First-principles data

Calculations on La₂HfRh₄Pb₃ in P4̄m2 with PBEsol yield a formation energy of -0.46 eV/atom.
With TASK, we obtain for C₇H₃F₂As in P2₁/m (under 2 GPa pressure) an electron effective mass of 2.57 m_e.
With PBEsol, we obtain for hcp copper ((0001) in-plane biaxial strain of +4.5%) a lowest optical phonon at the zone centre (negative if imaginary) of 124.7 cm⁻¹.
With PET-OMAD-S (machine-learned potential), we obtain for Zr₅TaGe₄ in P4/m ((001) in-plane biaxial strain of -1%) a volume of 18.2 Å³/atom.
Calculations on TiHfN₂ in R3̄m (under 6 GPa pressure) with optB88-vdW yield a density of states within about 0.2 eV of the Fermi level of 0.397 states/eV per atom and a mean Fermi velocity of 6.303 10⁵ m/s.
With CHGNet 0.3.0 (machine-learned potential), we obtain for Co₅PtCu in I4mm a volume of 11.8 Å³/atom.
With TPSS, we obtain for Rh (rhodium) ((110) in-plane biaxial strain of +2%) a volume of 14.2 Å³/atom. Experimentally, unstrained Rh (Fm-3m) has a volume of 13.75 Å³/atom (diffraction).
With PBEsol+SOC, we obtain for Co3Mn2Al2Ni in P-4m2 a magnetic moment of 1.12 μB/atom.
Calculations on SrCaCr₂O₈ in I4̄m2 with CAM-B3LYP+SOC yield an elastic constant C33 of 185.4 GPa, an elastic constant C44 of 30.66 GPa, a Poisson's ratio (Hill average) of 0.329, a longitudinal speed of sound in a polycrystal of 5.561 km/s, a transverse speed of sound in a polycrystal of 2.805 km/s and an elastic Debye temperature of 383.0 K.
With PET-OMat-S (machine-learned potential), we obtain for Al₅MoRh₄ in P4/mmm a lowest optical phonon at the zone centre (negative if imaginary) of 74.08 cm⁻¹.
Calculations on VFe₂Al in P4/mmm with r2SCAN yield a lowest optical phonon at the zone centre (negative if imaginary) of 210.2 cm⁻¹.
Calculations on PbNiBiF in P4/nmm with PBEsol yield a lattice constant a of 3.900 Å, a lattice constant c of 10.50 Å, a density of 10.27 g/cm³, a mean distance to the nearest neighbour of 2.556 Å, a shortest distance from Pb to its first shell of neighbours of 2.519 Å and a longest distance from Pb to its first shell of neighbours of 2.519 Å.